AlGe2La, (001) slab, about 7 Å thick (on the ordered crystal's own axes), with Co for the outermost Al by vdW-DF-C09 -> workfunction 3.8 eV
Pd5In [R32], Zn substituting for Pd (next to 2 In and 10 Pd), 1 in 20 by r2SCAN meta-GGA (remark: doubtful) -> density of states within about 0.4 eV of the Fermi energy 0.620 states/eV per atom
F6GeK2Mn [R-3], (10-10) facet, 3.5 Å film by HSE12 -> calculated bandgap energy 5.2 eV
Pb4Se5Sn [C2/m], (1 0 0) facet, 6.2 Å film by MACE-MPA-0 (machine-learned potential) -> γ_surf 0.3 J/m²
zirconium diselenide (ZrSe2) [P-6m2], 2D sheet, 5 layers by HSE06+D3 -> E_vac − E_VBM 6.0 eV; vs measured: ZrSe2 (P-3m1): ionisation energy 6.12 eV (single crystal, (001) face, photoemission)
rock-salt indium phosphide [Fm-3m], Ir at the In position, 12.5% Ir by r2SCAN meta-GGA -> density of states within about 0.4 eV of the Fermi energy 0.550 states/eV per atom
Hf6Ir5Rh [P-1], neutral Hf self-interstitial, 24-atom cell, from the pure elements by OFR2 (remark: doubtful: it includes the strain energy of another functional's geometry) -> formation energy E_f 4.8 eV
SnSi7Ge8 [Pmm2], Al substituting for Si (site 4 of 5), 1 in 14 by r2SCAN meta-GGA -> unit-cell edge length a 3.975 Å, b 7.892 Å, lattice parameter c 11.34 Å, average distance from the dopant site to its 4 nearest neighbors 2.469 Å, relative change in volume per atom 0.548 %
monoclinic indium vanadate [C2/m] by DFT-LDA -> calculated largest Eg near the Fermi energy 2.990 eV, calculated energy separation between the highest filled and lowest empty states 2.990 eV
Al6Co2Ni3Ru [P2/m], (1 0 0) facet, 18.1 Å film by BLYP -> net spin moment 0.0 μB per atom
BaMg4Sr [F-43m], neutral vacant Mg site, 24-atom cell, from the pure elements by GGA-PBEsol -> formation energy E_f 1.0 eV
F4H4O2RbV [C2/c], neutral vacant F site (site 1 of 2), 24-atom cell, from the pure elements by MS-PBEl (remark: doubtful: it includes the strain energy of another functional's geometry) -> formation energy E_f 5.0 eV
InMg3Zn [C2/m], (1 0 0) facet, 10.0 Å film by SCAN+rVV10 (remark: doubtful: it includes the strain energy of another functional's geometry) -> γ_surf 0.8 J/m²
Al4Co2Ir [R-3m] by r2SCAN meta-GGA -> density of states within about 0.2 eV of the Fermi energy 0.584 states/eV per atom
CHf2Rh6 [Fm-3m] by PET-OMAD-S (machine-learned potential) -> heat of formation -0.8 eV per atom
CuMo4NbPt2 [P-4m2], neutral Nb antisite on the Pt site, 32-atom cell, from the pure elements by GGA-PBEsol -> formation energy E_f 1.1 eV
Hg4SeTe4Zn [I-4], Ga at the Hg position, 1 in 12 by r2SCAN meta-GGA -> energy of substitution 0.1 eV
SnSi5C6 [Pmm2], neutral C vacancy (site 1 of 4), 72-atom cell by r2SCAN meta-GGA (remark: doubtful) -> net spin magnetization integrated over the cell 0.149 μB, maximum spin magnetic moment on a single atom 0.010 μB
MgS5SeZn5 [P3m1], P at the Se position, 1 in 4 by PBEsol+D3(BJ) (remark: doubtful: it includes the strain energy of another functional's geometry) -> energy of substitution 1.7 eV
AsGaSiTe [P3m1], 2D sheet, 1 layer by HSE06+D3 -> cleaving energy 0.2 J/m²
CoTeY3 [P21/m] by PET-OMat-S (machine-learned potential) -> bulk modulus B0 56 GPa
Ba2LuWO6 [Fm-3m], Sr substituting for Lu, 1 in 4 by MS-B86bl (remark: doubtful: it includes the strain energy of another functional's geometry) -> energy of substitution 1.6 eV
LaPdSiZn2 [Imm2], In at the Si position, 20% In by HSE06 hybrid DFT -> density of states within about 0.4 eV of the Fermi energy 0.392 states/eV per atom
BeHgS2 [R3m] by GGA-PBEsol -> C13 52.95 GPa, C33 169.7 GPa, C44 28.82 GPa, Poisson's ratio (Voigt–Reuss–Hill average) 0.321, polycrystalline longitudinal sound velocity 4.287 km s⁻¹, S-wave velocity of the polycrystalline material 2.199 km s⁻¹